Computed values

At the HSE06+D3(BJ) level, trigonal HfTiS<sub>4</sub> in #164 (biaxially strained by +2.4% in the (0001) plane) shows a calculated smallest direct gap of 1.158 eV. At the r2SCAN level, TlInS in Cmcm (-0.8% biaxial strain in the (001) plane) shows a longest distance from S to its first shell of neighbours of 2.590 Å and a strain normal to the (001) plane of 0.095 %. At the HSE12s level, orthorhombic V<sub>5</sub>Pb in #65 shows a volume of 14.5 Å³/atom. At the r2SCAN+SOC level, cubic Cu<sub>7</sub>Si in #225 shows an energy of formation of -0.04 eV/atom. According to r2SCAN+D3(BJ)-ATM, monoclinic YNbO<sub>4</sub> in #12 has a mean electronic relative permittivity of 3.978 and a long-wavelength refractive index (mean over directions) of 1.994. At the HSE12s+SOC level, hexagonal Nb<sub>4</sub>VCN<sub>4</sub> in #187 shows a volume of 10.3 Å³/atom. At the PBEsol level, rhombohedral BaTiO<sub>3</sub> in #160 (under 5 GPa) (remark: doubtful: two programs disagree under PBEsol) shows a shear modulus (Hill average) of 84.39 GPa, a Young's modulus (Hill average) of 215.8 GPa, a Poisson's ratio (Hill average) of 0.279, a longitudinal speed of sound in a polycrystal of 6.598 km/s, a transverse speed of sound in a polycrystal of 3.655 km/s and an elastic Debye temperature of 525.7 K. In experiments on BaTiO3 (P4mm) at ambient pressure, the shear modulus is 37 GPa (298 K), the Young's modulus is 110 GPa (ceramic, poled), the Poisson's ratio is 0.325 (298 K), the longitudinal speed of sound is 5.5 km/s and the transverse speed of sound is 2.9 km/s. At the r2SCAN+rVV10 level, HfZrSnTe6 in P3m1 shows a volume of 31.7 Å³/atom. According to PET-OMAD-S (machine-learned potential), cubic Y<sub>3</sub>ScPt<sub>4</sub>Sb<sub>4</sub> in #215 has a transverse speed of sound in a polycrystal of 2.308 km/s and an elastic Debye temperature of 270.8 K. At the HSE06 level, KAuF6 in R-3m shows a volume of 16.3 Å³/atom. Experiment gives KAuF6 (R-3m) a volume of 14.83 Å³/atom (diffraction). At the WC level, tetragonal BaAgGa in #129 shows a density of states within about 0.2 eV of the Fermi level of 0.685 states/eV per atom. At the HSE06 level, hexagonal InSnSb in #186 (-1.2% uniaxial strain parallel to [0001]) shows a volume of 29.7 Å³/atom. According to PBEsol+D3(BJ), wurtzite MgTe in P63mc (-1.5% biaxial strain in the (0001) plane) has a calculated smallest direct gap of 2.537 eV. Experimentally, unstrained MgTe (β, wurtzite, P63mc) has a band gap of 3.49 eV (direct). According to r2SCAN, rhombohedral Al<sub>2</sub>GaN<sub>3</sub> in #146 has a lowest optical phonon at the zone centre (negative if imaginary) of 186.4 cm⁻¹, a mean electronic relative permittivity of 4.567, a long-wavelength refractive index (mean over directions) of 2.137 and a birefringence (extraordinary less ordinary index) of 0.037. When Al2GaN3 (alloy, P63mc) is measured, the refractive index is 2.176 (film, in the basal plane, prism coupling at 632.8 nm). According to LDA, Ni3Au2Bi in P-6m2 (remark: doubtful: it includes the strain energy of another functional's geometry) has an energy of formation of 0.11 eV/atom. At the HSE06 level, tetragonal MgLi<sub>4</sub>P<sub>2</sub> in #136 shows a mean electron mass of 0.36 m_e. At the SG4 level, tetragonal V<sub>2</sub>Ru<sub>3</sub>In in #123 shows a density of states within about 0.4 eV of the Fermi level of 0.983 states/eV per atom. According to PBEsol, hexagonal W<sub>3</sub>Te<sub>4</sub> in #176 (+1.5% uniaxial strain parallel to [1-100]) (remark: without LO-TO splitting) has a top optical phonon of 206 cm-1. At the r2SCAN level, rhombohedral Ga<sub>7</sub>P<sub>2</sub>Sb<sub>5</sub> in #160 (remark: metallic, and in good metals electrons carry most of the heat; the lattice part leaves out scattering by electrons, so may be too high) shows a lowest optical phonon at the zone centre (negative if imaginary) of 30.50 cm⁻¹, a mean lattice thermal conductivity at 300 K of 17.19 W/(m K), a lattice thermal conductivity across the c axis at 300 K of 18.91 W/(m K), a lattice thermal conductivity along the c axis at 300 K of 13.76 W/(m K) and a mean lattice thermal conductivity at 300 K with a single isotope of each element of 17.54 W/(m K). According to PBEsol, tetragonal Rb<sub>5</sub>AuO<sub>2</sub>Te in #123 has a bulk modulus of 22 GPa. According to GW (G0W0 from r2SCAN), La2OS2 in Ibam has a calculated band gap of 2.10 eV. At the MACE-MPA-0 (machine-learned potential) level, rhombohedral Hg<sub>2</sub>AlBiO<sub>6</sub> in #146 (remark: without LO-TO splitting) shows a top optical phonon of 572 cm-1. According to r2SCAN50, tetragonal Li<sub>2</sub>ZnSiSe<sub>4</sub> in #82 has a calculated band gap of 6.14 eV. At the rSCAN level, cubic AlAs (+1.5% (110) biaxial strain, out-of-plane dimension fixed) shows a calculated smallest direct gap of 2.248 eV. In experiments on unstrained AlAs (zincblende, F-43m), the smallest direct gap is 3.14 eV (300 K, transmission). At the AM05 level, PMCA Cu<sub>2</sub>ZnSnS<sub>4</sub> shows a volume of 19.9 Å³/atom. In experiments on Cu2ZnSnS4 (I-4), the volume is 20.02 Å³/atom (293 K, diffraction). According to PBEsol, ZrCu2Zn in Fm-3m has a density of states within about 0.2 eV of the Fermi level of 0.337 states/eV per atom, a mean Fermi velocity of 5.584 10⁵ m/s, a Drude plasma energy (mean over directions) of 4.325 eV and a resistivity times mean free path, ρλ (mean over directions) of 15.26 10⁻¹⁶ Ω m². At the PBEsol level, rhombohedral KIrS<sub>2</sub> in #160 (-1.5% uniaxial strain parallel to [0001]) (remark: without LO-TO splitting) shows a top optical phonon of 346 cm-1. At the HSE06+D3(BJ) level, Sn3Se4Te2 in P-3m1 (-0.8% uniaxial strain along [11-20]) shows a calculated band gap of 0.00 eV. At the PBEsol level, NiVP2 in P63/mmc shows a volume of 12.6 Å³/atom. At the r2SCAN level, WIr in P4/mmm shows an energy of formation of -0.29 eV/atom. At the HSE06 level, rhombohedral LaGaF<sub>6</sub> in #148 (using the LaRhF<sub>6</sub> cell parameters) shows a calculated smallest direct gap of 9.086 eV. At the r2SCAN level, RbCl2 in C2/m shows an energy of formation of -1.53 eV/atom.